crystal	space group	case	theory	remark	result	measured
TiPd₈	I4/mmm	-	MEAM (force field)	-	stiffness matrix element C44 73.50 GPa; VRH Poisson's ratio 0.377; polycrystalline longitudinal sound velocity 4.788 km/s; transverse wave speed cT in a polycrystalline solid 2.130 km/s; θD from elastic constants 291.5 K	-
CuIn4AlSe8	P-42m	S substituting for Se (next to 1 Cu and 2 In), 1 in 16	r²SCAN	-	ΔE_sub -0.11 eV	-
TaV5C6	C2/m	(010) surface, 8.9 Å film	HSE	-	mean density of states in a window of roughly ±0.2 eV centred on EF 0.292 states/eV per atom	-
Na₃MgHP₂O₈	P1̄	Ge_P, 1 in 6	BEEF-vdW	doubtful: it includes the strain energy of another functional's geometry	ΔE_sub 5.17 eV	-
ordered Rb₀.₅Li₀.₅Br	Immm	(100) surface plane, 10.7 Å film	PBEsol+D3	-	electron affinity 1.98 eV	-
palladium	-	Nb_Pd, 1 in 27	r²SCAN	-	ΔE_sub -3.03 eV	-
NbAu	Cmme	-	r²SCAN	-	unit-cell edge length a 3.733 Å; lattice parameter b 4.272 Å; c-axis lattice parameter 8.858 Å; theoretical density 13.63 g cm⁻³; nearest-neighbor distance averaged over all atoms 2.837 Å; minimum atomic pair distance r_min 2.837 Å	-
La2NSeF	C2/m	-	HSE	-	computed band-gap energy 3.02 eV	-
KLiZnTe₂	C2/m	(100) surface plane, 18.0 Å film	SCAN+rVV10	-	E_vac − E_VBM 4.33 eV	-
Hf₃SSe₃Te₂	P3m1	Sb_S, 1 in 4	optB88-vdW	-	ΔE_sub 3.04 eV	-
L12 Fe₃Ga	Pm3̄m	Pb_Ga, 1 in 8	GGA-PBEsol	-	mean density of states in a window of roughly ±0.4 eV centred on EF 0.636 states/eV per atom; spin polarization near EF -28.48 %; total spin moment ms of the cell 54.93 μ_B; largest atomic spin magnetic moment 2.356 μ_B	-
BaYAgSe3	Cmcm	-	GGA-PBEsol	-	mean atomic volume 25.9 A^3/atom	volume 26.36 Å³/atom (diffraction)
Al11RhO18	P-1	far pair	HSE	-	minimum Rh–Rh separation 4.915 Å	-
Co₂Pt₃NiCuAu	P1̄	-	HSE12	-	computed band-gap energy 0.00 eV	-
ordered Y₄Ge₂.₅Sn₀.₅	I4̄	As_Ge (site 1 of 2), 1 in 10	r2SCAN+SOC	-	ΔE_sub -1.04 eV	-
Ti₂W₃	-	(0001)-oriented film, about 9 Å thick ({111} on the underlying cubic axes), with Al for the outermost Ti	PBEsol+DMFT	-	computed band-gap energy 0.00 eV	-